{"compound": "SrCaSTe", "space_group": "R3m", "system": "(11-20) surface, 6.6 Å film", "method": "PBE", "surface energy [J/m2]": 0.67}
{"compound": "ordered In0.5Al0.5Sb", "space_group": "#160", "method": "SCAN", "calculated smallest direct gap [eV]": 0.317}
{"compound": "Mo4Se5S3", "system": "sheet", "method": "PBEsol", "remark": "doubtful", "electron affinity [eV]": 3.83}
{"compound": "GaAl2", "space_group": "I4/mmm", "system": "(001) surface, 5.9 Å film", "method": "PBE", "surface energy [J/m2]": 0.95}
{"compound": "ordered Sn0.5Si0.5O2", "space_group": "#65", "system": "(0 1 0) surface, 12.9 Å film", "method": "HSE06@PBE", "ionization potential [eV]": 8.59}
{"compound": "pyrite-type iridium(IV) oxide", "system": "Al replacing Ir, 25% Al", "method": "r²SCAN", "lattice constant a [Å]": 4.820, "mean distance from the doped site to its 6 nearest neighbours [Å]": 1.931}
{"compound": "scandium orthotantalate", "space_group": "#109", "system": "(1 1 0) surface, 9.5 Å film", "method": "PBEsol", "surface energy [J/m2]": 1.10}
{"compound": "rutile hafnium(IV) oxide", "system": "(1 0 0) surface, 12.0 Å film", "method": "HSE06@PBE", "ionization potential [eV]": 8.95}
{"compound": "cadmium(II) selenide", "system": "thin film exposing the (10-10) face, about 8 Å thick, with S for the outermost Se", "method": "HSE06", "calculated band gap [eV]": 2.42}
{"compound": "TiCo2InN", "space_group": "#123", "method": "SevenNet-l3i5 (machine-learned potential)", "volume [Å³/atom]": 12.3}
{"compound": "galena (lead monosulfide)", "space_group": "#225", "method": "PBEsol", "volume [Å³/atom]": 27.0, "lab value": "volume 25.98 Å³/atom (200 K, diffraction)"}
{"compound": "PbCl2-type barium diiodide", "system": "(0 0 1) surface, 5.4 Å film", "method": "PBE", "mean distance to the nearest neighbour [Å]": 3.485, "distance between the film's outermost nuclei [Å]": 3.421, "shortest distance between two atoms [Å]": 3.485}
{"compound": "ordered Hf0.5Zr0.5O2", "space_group": "#119", "system": "(1 0 0) surface, 6.0 Å film", "method": "PBEsol", "ionization potential [eV]": 6.50}
{"compound": "ordered Hg0.8Zn0.2Te", "space_group": "#119", "method": "Stillinger-Weber (force field)", "remark": "without LO-TO splitting", "highest zone-center phonon [cm-1]": 256}
{"compound": "palladium", "system": "neutral Pd self-interstitial, 27-atom cell, from the pure elements", "method": "MEAM (force field)", "formation energy [eV]": 7.10}
{"compound": "AlGa2As3", "space_group": "#119", "method": "PET-MAD-S 1.6 (machine-learned potential)", "volume [Å³/atom]": 22.9}
{"compound": "SnCuO2", "space_group": "#99", "method": "PBE+D3+U+SOC", "density of states within about 0.2 eV of the Fermi level [states/eV per atom]": 0.486, "mean Fermi velocity [10⁵ m/s]": 3.027}
{"compound": "Ba2ZrSnO6", "space_group": "#225", "method": "PBE", "formation energy [eV/atom]": -2.79}
{"compound": "Mo2Co2NiSi4", "space_group": "#156", "system": "(11-20) surface, 3.7 Å film", "method": "PET-OMat-S (machine-learned potential)", "surface energy [J/m2]": 1.73}
{"compound": "ordered Hg0.5Zn0.5Te", "space_group": "#156", "system": "As replacing Te (next to 1 Hg and 3 Zn), 1 in 18", "method": "LDA", "substitution energy [eV]": 0.86}
{"compound": "monoclinic caustic soda", "system": "neutral F interstitial, 24-atom cell", "method": "PBE+D3(BJ)", "remark": "doubtful", "net spin moment of the cell [μB]": 0.500, "largest spin moment on one atom [μB]": 0.189}
{"compound": "TiVO4", "space_group": "#65", "system": "neutral Ti vacancy defect, 24-atom cell, from the pure elements", "method": "PBE", "remark": "doubtful: it includes the strain energy of another functional's geometry", "formation energy [eV]": 7.56}
{"compound": "MoAlB MAB phase", "method": "rSCAN", "density of states within about 0.4 eV of the Fermi level [states/eV per atom]": 0.213}
{"compound": "ordered AlSe0.5S0.5", "space_group": "#31", "method": "HSE06@PBE", "calculated band gap [eV]": 2.47}
{"compound": "CoNiCu", "space_group": "#156", "system": "(11-20) surface, 3.8 Å film", "method": "PBE", "density of states within about 0.2 eV of the Fermi level [states/eV per atom]": 1.285, "spin polarisation near the Fermi level [%]": -71.62, "largest spin moment on one atom [μB]": 1.924}
{"compound": "CoNiAlIn", "space_group": "I4/mmm", "method": "r²SCAN", "density of states within about 0.4 eV of the Fermi level [states/eV per atom]": 0.406, "spin polarisation near the Fermi level [%]": -4.08, "largest spin moment on one atom [μB]": 0.973}
{"compound": "In2Al3Sb2As3", "space_group": "Cm", "system": "Si substituting for Sb (next to 1 Al and 3 In), 1 in 6", "method": "PBEsol", "remark": "doubtful", "substitution energy [eV]": 0.60}
{"compound": "Si6Sn3GeC2", "space_group": "#143", "system": "neutral Si vacancy defect (site 2 of 2), 36-atom cell, from the pure elements", "method": "r²SCAN", "formation energy [eV]": 3.20}
{"compound": "Mg2SnSiO6", "space_group": "#146", "method": "MACE-MPA-0 (machine-learned potential)", "transverse speed of sound in a polycrystal [km/s]": 4.257, "elastic Debye temperature [K]": 647.0}
{"compound": "ordered MoSe0.5S1.5", "space_group": "#8", "system": "2D sheet, 2 layers", "method": "HSE06", "remark": "doubtful", "electron affinity [eV]": 3.96}
{"compound": "TaRhTe4", "space_group": "#31", "method": "r2SCAN+D3(BJ)", "calculated band gap [eV]": 0.00}
{"compound": "ZnBi2O6", "space_group": "#136", "system": "(0 0 1) surface, 19.9 Å film", "method": "WC", "remark": "doubtful: it includes the strain energy of another functional's geometry", "surface energy [J/m2]": 1.78}